Calculated properties

At the HSE06+D3(BJ) level, C4H4BI3N2 in P-1 (remark: doubtful) shows a reciprocal of the direction-averaged inverse hole effective mass of 1.531 m_e.
At the r²SCAN level, SnPbSTe in P2/m shows a cell length a of 7.537 Å, a unit-cell edge length b of 4.371 Å, a c-axis length of 7.576 Å, a mass per unit volume of 6.857 g/cm^3, a ⟨d_NN⟩ of 3.028 Å and an angle β between the conventional lattice vectors a and c of 109.6 degrees.
At the PBEsol level, intermetallic MnFe5PtCo in Amm2 (under 7.5 GPa pressure) shows a mean atomic volume of 11 Å3/atom.
According to rVV10, C6H21GaN3P in Cc (remark: without LO-TO splitting) has a highest-frequency Γ mode without LO–TO splitting of 3057 cm-1.
According to SevenNet-l3i5 (machine-learned potential), intermetallic Cu2CoAl3 in P4/mmm (remark: doubtful: it relaxed to a cell whose proportions differ from the given one's by over 8%) has a lowest zone-centre optic mode frequency (negative when imaginary) of 87.52 cm-1.
According to PBEsol, TiSiSe in P4/nmm has a K_0 of 122 GPa.
According to DSH, the ruthenium oxide RuO4 in C2/c (under 3 GPa pressure) has a theoretical E_g^dir of 5.008 eV.
At the r²SCAN level, the tantalum niobium vanadium oxide TaNb2VO10 in Cm (under 6 GPa pressure) shows a mean atomic volume of 12 Å3/atom.
According to r2SCAN-L, L12 Ni3Fe in Pm-3m has a heat of formation of -0.1 eV/atom.
According to r²SCAN, ordered Ba0.5Sr0.5Co2C2 in I422 has a near-Fermi-level density of states (DOS, window half-width ≈ 0.2 eV) of 0.485 states/eV per atom.
At the SevenNet-0 (machine-learned potential) level, intermetallic Mn14FeAl in Amm2 shows a shear modulus (VRH average) of 44.30 GPa, a VRH Young's modulus of 124.8 GPa, a Poisson's ratio (Voigt–Reuss–Hill average) of 0.409, a longitudinal wave speed c_L in a polycrystal of 5.983 km s⁻¹, a speed of sound (shear waves, polycrystal) of 2.348 km s⁻¹ and a Debye temperature from elastic wave velocities of 356.2 K.
According to r²SCAN, TiPdAu6 in C2/m (+2% uniaxial strain along [100], other dimensions held) has a ⟨d_NN⟩ of 2.850 Å, a shortest Ti nearest-neighbour distance of 2.845 Å and a longest Ti–X distance (X = first-shell neighbor) of 2.929 Å.
According to PBEsol+U, the gold scandium selenide AuScSe2 in P3m1 has a reciprocal of the direction-averaged inverse hole effective mass of 0.331 m_e.
At the r2SCAN+rVV10 level, the titanium mercury bromide Ti2HgBr4 in C2/m shows a theoretical E_g^dir of 0.372 eV.
According to rMS-RPBEl, MnFe5GeGa in Amm2 has a near-Fermi-level density of states (DOS, window half-width ≈ 0.2 eV) of 0.711 states/eV per atom, a DOS spin polarization near E_F of 14.16 % and a maximum atom-resolved spin moment of 2.306 μB.
At the LDA level, a 2D form of hafnium tin sulfide HfSn2S6 shows an IP of 6.8 eV.
At the r²SCAN level, LiO2 in Fm-3m (remark: doubtful) shows a heat of formation of 0.1 eV/atom.
According to PET-OMat-S (machine-learned potential), FeTi2Ga2 in P4/mbm (-3% biaxial strain in the (001) plane) has a mean atomic volume of 15 Å3/atom.
In experiments on unstrained Pt2Sn3 (P63/mmc), the volume is 21.08 Å³/atom (diffraction). At the PBEsol level, intermetallic Pt2Sn3 in P21/m (-1.5% isotropic strain within the (010) plane) shows a mean atomic volume of 22 Å3/atom.
At the PBEsol level, intermetallic NiCu2Sn4 in R-3m shows a theoretical band gap of 0.0 eV.
At the GFN1-xTB (tight binding) level, ZrSeS in P-4m2 shows a mean atomic volume of 25 Å3/atom.
According to MACE-MPA-0 (machine-learned potential), intermetallic Ta3PdAu2 in P4/mmm has a lowest zone-centre optic mode frequency (negative when imaginary) of 56.54 cm-1.
At the r²SCAN level, intermetallic HfTi2Pt in Ama2 shows a heat of formation of -0.6 eV/atom.
According to PET-OMAD-S (machine-learned potential), Ge3Si4C3 in R3m (uniaxial [11-20] strain of +4.5%) has a strain energy per atom of 13.54 meV/atom and a uniaxial tensile stress (negative in compression) of 6.467 GPa.